DFT results

| Compound | Space group | Case | Method | Result | experiment |
|---|---|---|---|---|---|
| NaNiO₂ | Pmmn | - | r²SCAN+U | bulk modulus 117 GPa | NaNiO2 (monoclinic Jahn-Teller distorted layered, C2/m): bulk modulus = 119.6 GPa (290 K, high-pressure neutron powder diffraction) |
| CsInTe₂ | C2/c | - | DD-r²SCANH with spin-orbit coupling | calculated band gap 2.57 eV | CsInTe2 (I4/mcm): band gap = 2.16 eV |
| LuCu | Cmcm | - | r²SCAN+rVV10 | shear modulus 21 GPa; Young's modulus 57 GPa | - |
| Li₅Zn₂Ni₃In₅O₁₅ | Cm | - | r²SCAN | formation energy -1.70 eV/atom | - |
| Cs₂NaAs₃O₉ | P2₁/c | - | r²SCAN | magnetic moment 0.00 μB/atom | - |
| ZrSn2O6 | Pnnm | temperature: 300 | Boltzmann equation in r²SCAN | mean lattice thermal conductivity in r2SCAN at 300 K 26.9 W/(m K); lattice thermal conductivity in its worst direction at 300 K by the Boltzmann equation in r2SCAN 19.54 W/(m K); ratio of the best direction's lattice thermal conductivity to the worst's at 300 K by the Boltzmann equation in r2SCAN 1.93; mean width of the phonons, as a share of their frequency, at 300 K by the Boltzmann equation in r2SCAN 1.11 %; share of the lattice thermal conductivity that is tunnelling between modes at 300 K by the Boltzmann equation in r2SCAN 3.48 % | - |
| GaAlN2 | P3m1 | - | evGW0 | calculated band gap 4.86 eV | - |
| NaTmF4 | P3 | - | r²SCAN | density 6.46 g/cm³; energy above competing phases -41 meV/atom | - |